DFT results

- GeBiSbTe4 [R3m, no. 160]: rVV10 calculated smallest direct gap 0.333 eV; vs experiment: GeBiSbTe4 (trigonal, R-3m): band gap = 0.2 eV
- 2H-TaS2 [P63/mmc, no. 194]: PBE+D3(BJ) energy of formation -1.18 eV/atom; vs experiment: formation enthalpy = -354 kJ/mol (powder, Kubaschewski's thermochemical tables)
- LiF [Fm-3m], (110) surface, 15.6 Å film: PBEsol electron affinity 0.95 eV; vs experiment: LiF (Fm-3m): electron affinity = 1 eV (nanostructure, 15 nm nanocrystalline film on Si(001), not epitaxial, (e)
- HfTa2Si6 [C222]: LDA (remark: doubtful: it includes the strain energy of another functional's geometry) energy of formation -0.58 eV/atom
- Ba3In2Sb4 [C2/m, no. 12]: SevenNet-0 (machine-learned potential) bulk modulus 23 GPa
- HfZrSe2Te2 [Pm, no. 6]: PBE+D3(BJ) density of states within about 0.4 eV of the Fermi level 0.248 states/eV per atom
- NbMoSe4 [P-6m2], Ta substituting for Mo, 1 in 4: PBE+D3(BJ) substitution energy -0.55 eV
- SnSi3Ge4 [P1], neutral Si-on-Ge antisite (site 6 of 8), 32-atom cell, from the pure elements: PBE (remark: doubtful) defect formation energy 0.02 eV
- HfNbC2, (11-20) film, about 8 Å thick ({110} on the underlying cubic axes): PBEsol calculated band gap 0.00 eV
- CoNiSi4 [Imma], neutral Co-on-Ni antisite (site 1 of 2), 24-atom cell: LDA density of states within about 0.4 eV of the Fermi level 0.244 states/eV per atom
- Nb2AlC MAX phase, neutral aluminum vacancy, supercell of 32 atoms: PBEsol density of states within about 0.4 eV of the Fermi level 0.460 states/eV per atom
- InAlN2 [P3m1, no. 156], (11-20) facet, d_slab = 6.6 Å: PET-MAD-S 1.6 (machine-learned potential) surface energy 1.56 J/m2
- BiSbSe3 [R3m, no. 160], isolated sheet, 2L: LDA calculated band gap 0.29 eV
- low cristobalite (SiO2), (100) facet, d_slab = 5.0 Å: PBE (remark: doubtful: it includes the strain energy of another functional's geometry) surface energy 0.63 J/m2; vs experiment: SiO2 (phase not stated): mean surface energy = 0.3 J/m²
- InAlSb2 [P3m1, no. 156]: MACE-MPA-0 (machine-learned potential) volume 33.0 Å³/atom
- TaNbW2C4 [P3m1], neutral W vacancy (site 1 of 2), 32-atom cell: AM05 density of states within about 0.4 eV of the Fermi level 0.229 states/eV per atom
- Sb2SeTe2, isolated sheet: PBE+D3(BJ) (remark: doubtful) electron affinity 4.56 eV
- W4SSe7 [Pm, no. 6], bismuth substituting for selenium (site 6 of 7), x_Bi = 14.3%: r2SCAN calculated widest gap near the Fermi level 0.202 eV, calculated gap between filled and empty levels 0.000 eV
- C40 TaSi2: PW91 density of states within about 0.2 eV of the Fermi level 0.364 states/eV per atom
- Pt10PbSnSi2 [Pmmm, no. 47], neutral platinum vacancy (site 4 of 4), supercell of 28 atoms: PBEsol density of states within about 0.4 eV of the Fermi level 0.247 states/eV per atom
- CdHg2Zn2Te5 [Imm2]: HSE06@PBE calculated widest gap near the Fermi level 0.937 eV, calculated gap between filled and empty levels 0.937 eV
- SrFe2P4O14 [P-1]: PBE (remark: not the ground state) calculated widest gap near the Fermi level 0.660 eV, calculated gap between filled and empty levels 0.660 eV
- ZnF2, (001)-cut slab, thickness ≈ 8 Å, Cd substituted for the outermost Zn: PBEsol electron affinity 3.74 eV
- InGa3AlSb5 [Cm], Sn substituting for Sb (next to 1 Ga and 3 In), 1 in 15: PBE (remark: doubtful) substitution energy 0.65 eV
- HfC [P63mc, no. 186], nitrogen substituting for carbon (site 1 of 2), x_N = 25%: PBEsol (remark: doubtful) net spin moment of the cell 0.034 μB, largest spin moment on one atom 0.004 μB
- CoNi3Si8 [Pm-3m, no. 221]: MS2 density of states within about 0.4 eV of the Fermi level 0.189 states/eV per atom
- HfTiN2 [P4/nmm, no. 129], (100) facet, d_slab = 6.3 Å: rev-vdW-DF2 density of states within about 0.2 eV of the Fermi level 0.549 states/eV per atom
- LuSc3Ga2Al2O12 [R3]: PBE energy of formation -2.90 eV/atom
- Al, (10-10)-cut slab, thickness: approx. 7 Å: MS2 density of states within about 0.2 eV of the Fermi level 0.436 states/eV per atom
- CuSnO2 [P4mm, no. 99]: PBEsol mean Fermi velocity 3.088 10⁵ m/s
- Sr2Ca2Bi2O [Imm2], (100) surface, 9.6 Å film: r2SCAN surface energy 0.74 J/m2
- TaNbAl6 [C2/m], (010) surface, 5.8 Å film: r2SCAN work function 4.44 eV